Simulation summary

Ta9Mo (C2/m) by HSE06 hybrid DFT → theoretical band-gap energy 0.00 eV
TiFe2Al5 (I4/mmm), (100) surface, 3.9 Å film by PBEsol+DMFT → theoretical band-gap energy 0.00 eV
tetragonal BaSr3Bi2S (No. 107) by r²SCAN+SOC → theoretical band-gap energy 0.62 eV
cubic FeRhPdZn (No. 216), (110)-oriented surface, t_film = 8.4 Å by HSE06 hybrid DFT → theoretical band-gap energy 0.00 eV
SrRh2Al2 (P4/nmm) by r2SCAN meta-GGA → theoretical band-gap energy 0.00 eV
rhombohedral CaSnO3 (No. 148), (11-20)-oriented surface, t_film = 11.0 Å by DFT (PBEsol) → theoretical band-gap energy 2.33 eV [observed: bulk CaSnO3 (R-3): band gap 4.4 eV (powder, optical absorption)]
marrite (AgPbAsS3), (001)-oriented surface, t_film = 10.8 Å by HSE06 hybrid DFT → theoretical band-gap energy 2.44 eV
cubic VRhSb (No. 216), (110)-oriented surface, t_film = 10.6 Å by PBEsol+DMFT → theoretical band-gap energy 0.00 eV
rhombohedral Na4AgI5 (No. 166), (11-20)-oriented surface, t_film = 4.5 Å by HSE06 hybrid DFT → theoretical band-gap energy 3.88 eV
trigonal SbSeCl (No. 156), nanosheet, 3-layer-thick film by HSE12 → theoretical band-gap energy 0.43 eV
monoclinic In7GaSe5S3 (No. 6), nanosheet, 2-layer-thick film by rVV10 → theoretical band-gap energy 0.81 eV
PtS2Cl2 (C2/m), sheet, 4 layers by HISS → theoretical band-gap energy 1.79 eV
tetragonal Ti3Ru2Pt (No. 123), (110)-oriented surface, t_film = 4.4 Å by DFT (PBEsol) → theoretical band-gap energy 0.00 eV
monoclinic Ca3Ni2Ga4 (No. 12), (010)-oriented surface, t_film = 4.3 Å by r2SCAN meta-GGA → theoretical band-gap energy 0.00 eV
tetragonal RuPt4Pd (No. 123) by DFT (PBEsol) → theoretical band-gap energy 0.00 eV
Nb6Cu7 (R-3m), (10-11) surface, 12.6 Å film by DFT (PBEsol) → theoretical band-gap energy 0.00 eV
triclinic Au2Al2STe3 (No. 1) by HSE12 → theoretical band-gap energy 2.11 eV
FrRb4H5 (Immm), (100) surface, 4.2 Å film by MVS (remark: doubtful) → theoretical band-gap energy 3.40 eV
AuAsO4 (C2/c) by PBEsol+D3(BJ) → theoretical band-gap energy 1.92 eV
orthorhombic PtAgGa2 (No. 26) by optB86b-vdW → theoretical band-gap energy 0.00 eV
orthorhombic Ti5Ru6Al (No. 71), (001)-oriented surface, t_film = 19.3 Å by HSE06 hybrid DFT → theoretical band-gap energy 0.00 eV
triclinic Ru2OsP12 (No. 1) by B3LYP → theoretical band-gap energy 2.47 eV
FeCo4Ge, (100)-cut slab, around 15 Å in thickness, indices relative to the ordered structure's axes, outermost Co exchanged for Ni by HISS → theoretical band-gap energy 0.00 eV
monoclinic Be2ZnTe3 (No. 9), (010)-oriented surface, t_film = 6.1 Å by HSE06 hybrid DFT → theoretical band-gap energy 2.17 eV
cubic PdNiSb (No. 216), (110)-oriented surface, t_film = 8.3 Å by HISS → theoretical band-gap energy 0.00 eV
triclinic Zn2Lu2AlGaSe2Te6 (No. 1) by PBEsol+D3(BJ) → theoretical band-gap energy 0.82 eV
monoclinic Au2Ag8In (No. 12), (001)-oriented surface, t_film = 12.5 Å by HSE06 hybrid DFT → theoretical band-gap energy 0.00 eV
SrBiO2Br (P21/m), (010) surface, 8.5 Å film by r²SCAN+D3(BJ)-ATM → theoretical band-gap energy 3.66 eV
ScPdIn2, (001)-cut slab, around 11 Å in thickness, indices relative to the ordered structure's axes, outermost In exchanged for Sn by optB88-vdW → theoretical band-gap energy 0.00 eV
monoclinic Hg3Te2S (No. 5) by DFT (PBEsol) → theoretical band-gap energy 0.53 eV
tetragonal LaRhNiSnSb (No. 129), (100)-oriented surface, t_film = 4.4 Å by r2SCAN meta-GGA → theoretical band-gap energy 0.00 eV
rutile SnO2 (No. 136) by TASK → theoretical band-gap energy 2.72 eV [observed: band gap 3.7 eV (rutile)]